With DD-r2SCANH with spin-orbit coupling, we obtain for actinium triiodide (Cmcm) a calculated band gap of 3.53 eV.
Calculations on Ga2NiMg6 (P-62m) (spin-restricted) with r2SCAN meta-GGA yield a density of 3.43 g/cm³, a cohesive energy of 2.43 eV/atom and a states at Fermi level of 0.391 per eV per atom.
Calculations on K2LuF5 (Cmcm) with r2SCAN meta-GGA yield an electronic permittivity of 2.07.
With GGA-PBEsol, we obtain for Rh2Ru2NdB4 (P-4) a spin polarisation of the current, negative for the minority spin of 0.0 % and a ratio of the highest to the middle plasma frequency of 2.8.
Calculations on CoZr4P (P4/mcc) with r2SCAN+rVV10 yield a formation energy of -0.63 eV per atom.
With PET-OMATPES, in a cluster expansion on structures that the potential relaxed and DFT didn't, we obtain for Mo2VP (I-42m) (pair: Mo V) an ordering energy by a learned potential's cluster expansion of -25 meV per atom.
With r2SCAN, of the electrons alone, at long wavelengths, we obtain for NbCu2KS4 (P2) a birefringence of 0.485 and a refractive index of 2.192.
Calculations on CePtN (P4/nmm) with r2SCAN meta-GGA yield a volume of 18.5 Å³ per atom.
With r2SCAN+rVV10, we obtain for B3PS2 (R3m) a density-of-states mass of the electrons of 2.97 mₑ, an electron mass in the lightest direction of 0.29 mₑ, an electron mass in the heaviest direction of 3.37 mₑ, an electrons' distance to the next band at their edge of 0.83 eV, a density-of-states mass of the holes of 0.80 mₑ and a hole mass in the lightest direction of 0.24 mₑ.
Calculations on GaSrLi (P-6m2) with GGA-PBE yield a net magnetic moment of 0.00 μB per atom.
With r2SCAN meta-GGA, we obtain for soda ash (C2/c) a volume of 11.2 Å³ per atom. In the lab, Na2CO3 (C2/m) shows a volume of 11.52 Å³/atom (diffraction).
Calculations on beta-rhodium sesquioxide with r2SCAN meta-GGA yield a density of 8.13 g/cm³, an energy above competing phases of -33 meV/atom and a cohesive energy of 4.77 eV/atom. Experimentally, Rh2O3 (Pbca) has a density of 8.19 g/cm³ (III, orthorhombic, X-ray density, metastable at room temperature, X-ray diffraction).